TiPt2S5Se (Cm) (+0.75% strain applied along the [100] axis) was studied in HSE06+D3(BJ), where its calculated lowest direct bandgap equals 1.406 eV.
Experiment gives ZrTiO4 (alloy, Pbcn) a band gap of 3.65 eV (diffuse reflectance at room temperature). Within PBE0, ZrTiO4 (C2/m) is found to have a calculated lowest direct bandgap of 5.336 eV.
Y4NiGa3 (Imm2) (lattice fixed to that of Y4PtGa3) was studied in r2SCAN meta-GGA, where its density of electronic states g(E) within roughly 0.2 eV on either side of the Fermi level equals 0.723 states/eV per atom.
Within r2SCAN meta-GGA, Co4Cu3 (I4/mmm) is found to have a density of electronic states g(E) within roughly 0.2 eV on either side of the Fermi level of 0.610 states/eV per atom, a spin polarization near E_F of -56.59 % and a maximum site-projected spin moment of 1.785 μB.
Ta5Ni (P63/mmc) was studied in DFT (PBEsol), where its cell length a equals 5.321 angstrom, its cell parameter along the c axis equals 8.280 angstrom, its crystal density equals 15.76 g/cc and its nearest-neighbor distance averaged over all atoms equals 2.720 angstrom.
TaRuCoAl (Pmmm) was studied in AM05, where its formation energy from the elements equals -0.45 eV/atom.
As measured, SiO2 (P41212) has a volume of 14.27 Å³/atom (diffraction). Within non-SCC DFTB (tight binding), alpha-cristobalite SiO2 (P41212) is found to have a volume of 13.5 Å³/atom.
Within DFT (PBEsol), LaPdCuCd (R3m) is found to have a formation energy from the elements of -0.40 eV/atom.
Ni2CoAl3 (P4/mmm) was studied in MACE-MPA-0 (machine-learned potential), where its formation energy from the elements equals -0.64 eV/atom.
Fe2Pd7 (Fmmm) (AFM, alternating (110) planes) was studied in DFT (PBEsol), where its density of electronic states g(E) within roughly 0.4 eV on either side of the Fermi level equals 1.023 states/eV per atom, its maximum site-projected spin moment equals 3.216 μB and its E − E_FM (reference started ferromagnetic) equals 72.63 meV per Fe atom.
In8AlGaP6Sb4 (C2) (+3% shear strain between [100] and [010]) was studied in HSE03+SOC, where its calculated lowest direct bandgap equals 0.344 eV.
NaIn2Cl3 (Immm) was studied in GAM (remark: doubtful), where its orientationally averaged effective hole mass (harmonic average) equals 0.794 m_0.
Within r2SCAN-L, Ir3Rh5 (P4/mmm) is found to have a volume of 14.2 Å³/atom.
Within PET-OMat-S+D3(BJ) (machine-learned potential), C32H34N2O2S2 (P-1) (remark: without LO-TO splitting) is found to have a highest Γ-point phonon frequency of 3139 cm^-1.
When TiGe2 (Fddd) is measured, the volume is 15.97 Å³/atom (diffraction). Within HISS+SOC, C54 TiGe2 (Fddd) is found to have a volume of 15.4 Å³/atom.
SrAg4Zn (P-6m2) ((0001) biaxial strain, ε = +3%) was studied in WC, where its density of electronic states g(E) within roughly 0.2 eV on either side of the Fermi level equals 0.421 states/eV per atom.
Pb3Hg2Se2Te3 (Immm) was studied in r2SCAN meta-GGA, where its formation energy from the elements equals -0.32 eV/atom.
Measurements on Ca3P2O8 (R-3m) find a volume of 11.42 Å³/atom (diffraction). Ca3P2O8 (Cmce) was studied in DFT (PBEsol), where its volume equals 12.6 Å³/atom.
Within HSE06 hybrid DFT, Sr3CdSb2O9 (P-3m1) is found to have a volume of 13.7 Å³/atom.
Within r2SCAN+D3(BJ), C8H18N2Te4 (C2/m) is found to have an average electron effective mass of 1.29 m_0.
Within TASK, Rb2In2As2O (C2/m) is found to have a calculated E_g of 2.00 eV.
Y4CSn2 (I4/mmm) was studied in DFT (PBEsol), where its bulk modulus K equals 73 GPa.
Within PET-MAD-S 1.6 (machine-learned potential), Sr3MoO6 (C2/m) (-1.5% strain applied along the [010] axis) is found to have an E_strain of 1.235 meV per atom and a stress along the uniaxial loading direction (positive for tension) of -1.796 GPa.
Within rVV10, C6H12N2S4 (P-1) (at 4 GPa) is found to have a calculated lowest direct bandgap of 0.407 eV.